Simulation summary

ordered Cs0.5K0.5ZnP in P-3m1
functional: PBEsol+D3
formation energy: -0.4 eV per atom

La1 Si3 in Pm-3m
functional: r2SCAN
density of states within about 0.4 eV of the Fermi level: 0.497 states/eV per atom
shear modulus (Hill average): 49.43 GPa
Young's modulus (Hill average): 121.7 GPa
elastic constant C11: 133.0 GPa
elastic constant C12: 45.78 GPa
elastic constant C13: 48.50 GPa

I1 Ni1 O6 Rb1 in P312, pressure: 3 GPa
functional: PBEsol
volume: 14 Å³ per atom

FeRh2Ge in Fm-3m
functional: r2SCAN
computed band gap: 0.0 eV

Cr1 Sn3 in I4/mmm
functional: LDA
remark: doubtful: it includes the strain energy of another functional's geometry
formation energy: 0.5 eV per atom

Co1 Fe5 Pt6 in Cmmm, pressure: 5 GPa
functional: PBEsol
lattice constant a: 3.767 Å
lattice constant b: 11.31 Å
lattice constant c: 7.366 Å
density: 15.97 g/cm³
mean distance to the nearest neighbour: 2.621 Å
shortest distance from Co to its first shell of neighbours: 2.623 Å

A15 Cr3Ge, under uniaxial strain of +0.5% in the [111] direction
functional: r2SCAN
lattice constant a: 4.542 Å
density: 8.101 g/cm³
mean distance to the nearest neighbour: 2.337 Å
shortest distance from Ge to its first shell of neighbours: 2.536 Å
longest distance from Ge to its first shell of neighbours: 2.543 Å
mean transverse strain: -0.136 %
measured: unstrained Cr3Ge (cubic, Pm-3n): density = 7.68 g/cm³; unstrained Cr3Ge (β-W type, Pm-3n): a = 4.614 Å

Au1 Cu3 S2 in R32
functional: r2SCAN
computed band gap: 1.3 eV

Fe1 Ni4 Pt4 in I4/mmm, under uniaxial strain of -1.6% in the [100] direction
functional: PBEsol
lattice constant c: 3.758 Å
density: 15.69 g/cm³
mean distance to the nearest neighbour: 2.483 Å
shortest distance from Ni to its first shell of neighbours: 2.480 Å
longest distance from Ni to its first shell of neighbours: 2.713 Å
mean transverse strain: 0.488 %

Co1 Hf1 In1 Ti1 in P4mm, under uniaxial strain of +2% in the [110] direction
functional: PBEsol
volume: 17 Å³ per atom

I6 Mn1 Na2 in Fm-3m
functional: r2SCAN
density: 4.183 g/cm³
mean distance to the nearest neighbour: 2.978 Å
lattice constant a: 11.11 Å
mean distance from the Na site to its 12 nearest neighbours: 3.927 Å

Al1 Co1 Mg2 in P63/mmc
functional: HISS
lowest optical phonon at the zone centre (negative if imaginary): 114.0 cm⁻¹

ordered NiBr0.5Cl1.5 in P-1, P-1-type order, 43% pairs of dissimilar atoms
functional: LDA
remark: doubtful: it includes the strain energy of another functional's geometry
energy relative to the P1 order with 50% unlike pairs: 2.911 meV/atom

Se2 Si1 in C2/c
functional: r2SCAN
volume: 26 Å³ per atom
measured: Se2 Si1 (Ibam): volume = 28.25 Å³/atom (diffraction)

Ge2 Ir1 Ta2 in C2/m
functional: PBEsol
density of states within about 0.2 eV of the Fermi level: 0.521 states/eV per atom

Ag1 Au1 Ge4 La4 in Cm
functional: PET-OMAD-S (machine-learned potential)
lowest optical phonon at the zone centre (negative if imaginary): 23.75 cm⁻¹

Ga1 Hf1 Li1 Pt1 in F-43m
functional: PBEsol
remark: doubtful: two programs disagree under PBEsol
extinction coefficient at 589 nm: 0.633
refractive index at 193 nm: 1.398
extinction coefficient at 193 nm: 2.986

As2 Mg4 N1 in I4/mmm
functional: r2SCAN
density: 3.698 g/cm³
mean distance to the nearest neighbour: 2.267 Å
lattice constant a: 4.139 Å
lattice constant c: 13.68 Å
mean distance from the As site to its 9 nearest neighbours: 2.880 Å

Cd1 O4 Sr3 in Pm-3m
functional: HSE06
computed smallest direct gap: 2.091 eV

MnFeZn2 in I4/mmm, at 3 GPa
functional: r2SCAN
bulk modulus: 132 GPa

CdPbTe2 in P4/mmm
functional: optB88-vdW
elastic constant C13: 14.25 GPa
elastic constant C33: 107.6 GPa
elastic constant C44: 12.23 GPa
Poisson's ratio (Hill average): 0.294
longitudinal speed of sound in a polycrystal: 3.142 km/s
transverse speed of sound in a polycrystal: 1.696 km/s

Ru3Al2Si in Cmmm
functional: PBEsol
density of states within about 0.2 eV of the Fermi level: 0.589 states/eV per atom

Rh1 V1 in Pmma, using the NbRh cell parameters
functional: r2SCAN
mean distance to the nearest neighbour: 2.765 Å
mean distance from the V site to its 12 nearest neighbours: 2.816 Å

Sc3GaAl3N7 in R3m, +2% uniaxial strain along [1-100]
functional: PBEsol
hole mass (harmonic mean over directions): 0.602 m_e
energy relative to the unstrained cell: 4.275 meV/atom
uniaxial stress, positive in tension: 7.036 GPa

Pt3Ni5Ge3Si5 in Cm
functional: PBEsol
formation energy: -0.6 eV per atom

Al2 Ir1 Mg4 Pt1 in P-6m2
functional: LDA
density of states within about 0.2 eV of the Fermi level: 0.442 states/eV per atom

Hf1 O1 Y3 in Pm-3m
functional: AM05
density of states within about 0.2 eV of the Fermi level: 1.151 states/eV per atom

Co1 Ge1 in P6/mmm
functional: HSEsol
volume: 13 Å³ per atom

Co4NiCu in P3m1
functional: r2SCAN
magnetic moment: 1.3 μB per atom

Br6 Ge2 Sn1 in C2/m
functional: LDA
median energy of the optical transitions: 4.682 eV

Ga1 Ir1 Ta1 Tc1 in P42/mmc
functional: HSE06
density of states within about 0.2 eV of the Fermi level: 0.061 states/eV per atom

C3 Mn5 in I4/mcm, using the Mn5B3 cell parameters
functional: r2SCAN
remark: doubtful: a control may not isolate what it is meant to, or may not be quite as described
bulk modulus: 181 GPa